Simulation summary

ZnCN2 (space group Cmc21) | r2SCAN | theoretical density: 3.35 g/cm^3 | E_coh: 4.80 eV atom⁻¹
Li4(CN2)F2 (space group R-3m) | HSE06 | theoretical electronic band gap: 5.53 eV
Hf2ScS4 (space group Amm2, #38) | r2SCAN | theoretical density: 6.58 g/cm^3 | decomposition energy (negative if stable): 88 meV/atom | E_coh: 5.90 eV atom⁻¹ | density of states at the Fermi level: 0.38 per eV per atom
HgAu2Cs2 (space group Cm, #8) | r2SCAN | theoretical density: 7.08 g/cm^3 | decomposition energy (negative if stable): 71 meV/atom | E_coh: 1.99 eV atom⁻¹
BaSi6 (space group Cmcm, #63) | r2SCAN+rVV10 | V/N: 19.9 Å³/atom; vs expt.: volume = 19.84 Å³/atom (293 K, diffraction)
HfCuTlS3 (space group Cmcm, #63) | r2SCAN | net spin moment: 0.00 Bohr magnetons per atom
AlNaSiS4 (space group I-4, #82) | r2SCAN | optical dielectric constant: 3.95 | lowest optical phonon frequency ω_opt(Γ): 90 cm-1 | top of the phonon spectrum at Γ with the LO–TO correction applied: 578 cm-1
Cd2OBr2 (space group P3m1, #156) | r2SCAN+rVV10 with independent particles and r2SCAN+rVV10's gap | ion-clamped dielectric constant within the independent-particle approximation (IPA): 4.85 | spread in the absorption edge across light polarizations: 0.31 eV